First-principles data

compound, space group, case, theory, remark, result, experiment
2H-tungsten diselenide, -, "point defect Sb_Se, 1 in every 16 substituted", hybrid DFT (HSE06), "doubtful: the k-mesh, or the interpolation on it, may be too coarse", computed largest gap near E_F 1.263 eV, undoped WSe2 (P63/mmc): band gap 1.22 eV (indirect)
B3 aluminum arsenide(110) surface, -, d_slab = 6.0 Å, PBEsol+SOC, -, valence band maximum below the vacuum level 5.37 eV, AlAs (F-43m): ionisation energy 6 eV
RbCdCO3F, P-6c2, -, hybrid DFT (HSE06), -, computed largest gap near E_F 4.972 eV; computed energy gap between occupied and unoccupied states 4.972 eV, band gap 5.35 eV (optical absorption edge)
Ta2MoCo9, P-3m1, "point defect V_Ta^{0}, 36-atom host supercell, chemical potentials taken from the elemental phases", TM, doubtful: it includes the strain energy of another functional's geometry, defect formation energy 4.58 eV, -